Calculated properties

GeSi2N4 (Pm), +1.5% strain along [100], no Poisson relaxation by DFT-PBE => theoretical Eg 3.35 eV
brookite (TiO2), ε_biax = +1.6% in the (010) plane by PBE0 => theoretical Eg 4.53 eV; vs experimental value: unstrained TiO2 (brookite, Pbca): band gap = 3.2 eV (approximate)
Sc2InGaO6 (P-3m1), ε_biax = -1.6% in the (0001) plane by DFT-PBEsol => theoretical Eg 2.43 eV
LiAlO2 (Cmmm), fixed LiGaO2 cell by HSE06@PBE => theoretical Eg 5.44 eV
TiTaIr4 (F-43m) by DFT-PBE => theoretical Eg 0.00 eV
Ti2Ga (P63/mmc), +1% [11-20] uniaxial strain by DFT-PBEsol => theoretical Eg 0.00 eV
ordered WS0.5Se1.5 (C2/m), shear strain of +4.5% between the [010] and [100] directions by HSE06@PBE => theoretical Eg 1.35 eV
LiIO3 (P63), ε_biax = +2% in the (0001) plane by PBE+D2 => theoretical Eg 3.76 eV; vs experimental value: unstrained LiIO3 (P63): band gap = 4.37 eV (room-temperature experimental gap)